r2SCAN gives BaIrSrZn₆ [P3m1] (remark: without LO-TO splitting) a top zone-centre optical mode of 176 1/cm.
r2SCAN gives AgPdPtZn [I4/mmm] a bulk elastic modulus of 160 GPa.
r2SCAN gives PPd₃Pt [C2/m] a lattice parameter a of 7.809 Å, a cell length b of 7.866 Å, a unit-cell edge length c of 5.308 Å, a density of 11.96 g/cm³, an average nearest-neighbor distance of 2.387 Å and a β angle of the conventional unit cell of 111.7 deg.
PBEsol gives CaPbSn₂Te₄ [P2/m] a cell volume per atom of 32.0 Å^3/atom.
PET-OMat-S (machine-learned potential) predicts that Al₅Cu₃IrNi [Cm] has a cell volume per atom of 14.0 Å^3/atom.
PBEsol+SOC predicts that IrNa₄S₄ [C2/m] (remark: not the ground state) has a net magnetization of 0.24 μB per atom.
Stillinger-Weber (force field) gives Hg6Se4TeS [C222] a cell volume per atom of 28.5 Å^3/atom.
PET-OMat-S (machine-learned potential) gives Fe₃Mn₂Ni₃Pt₂ [P4/mmm] (remark: not the ground state) a formation energy of -0.11 eV per atom.
PET-OMat-S (machine-learned potential) gives RuTi [Imma] a cell volume per atom of 14.8 Å^3/atom. As measured, RuTi (Pm-3m) has a volume of 14.42 Å³/atom (diffraction).
PBE0@PBE predicts that a two-dimensional crystal of Bi₂Te₃ (bismuth telluride) has an E_vac − E_CBM of 3.83 eV.
PET-OMat-S (machine-learned potential) predicts that BaMgSr₄ [Amm2] has a cell volume per atom of 49.9 Å^3/atom.
r2SCAN gives HfNi [P31m] a cell volume per atom of 15.7 Å^3/atom.
r²SCAN+D3(BJ) gives Ge2Sn3S6Se4 [P3m1] a calculated bandgap of 0.40 eV.
PBEsol+DMFT gives AsCuN₂ [P1] a largest long-lived d-shell local moment in the paramagnetic state of 0.028 Bohr magnetons, a highest instantaneous on-site magnetic moment of the d electrons of 0.437 Bohr magnetons and a quasiparticle mass enhancement of 1.006.
PBEsol gives Pb₂S₄SnZn [C2/m] (remark: without LO-TO splitting) a top zone-centre optical mode of 256 1/cm.
PET-OMAD-S (machine-learned potential) predicts that Ba₂CuO₃ [Immm] (+2.4% uniaxial strain along [010], other dimensions held) has an E_strain of 3.857 meV/atom and a σ_uniaxial (tensile > 0) of 3.107 GPa.
rVV10 predicts that C₁₂H₆S₆ [C2/c] (on the lattice of C12H6Se6) (remark: doubtful) has a reciprocal of the direction-averaged inverse hole effective mass of 3.701 m_0.
HSE06 gives GeSi₃Ti₃Zr [Pm] (+3.6% shear strain between [100] and [010]) a calculated bandgap of 0.00 eV.
PBEsol+DMFT predicts that BaCo₄P₈Sr [P4/mmm] has a largest long-lived d-shell local moment in the paramagnetic state of 0.184 Bohr magnetons, a highest instantaneous on-site magnetic moment of the d electrons of 1.356 Bohr magnetons and a quasiparticle mass enhancement of 1.278.
HSE06 predicts that SrPtCu4 [P-6m2] has a N(E) within ~0.2 eV of EF of 0.205 states/eV per atom.
BEEF-vdW gives Au₂GdGe₂ [I4/mmm] a N(E) within ~0.2 eV of EF of 0.581 states/eV per atom, a spin polarization near EF of -55.88 % and a highest spin magnetic moment among all atomic sites of 6.682 Bohr magnetons.
PBEsol gives C₃Ta₂TiV [R3m] a cell volume per atom of 11.3 Å^3/atom.
r²SCAN-L gives 6R-tantalum disulfide (-4.5% biaxial strain in the (0001) plane) a N(E) within ~0.2 eV of EF of 0.548 states/eV per atom.
RPA@r²SCAN gives MgMo₂P₄Zn [P3̄m1] a formation energy of -0.46 eV per atom.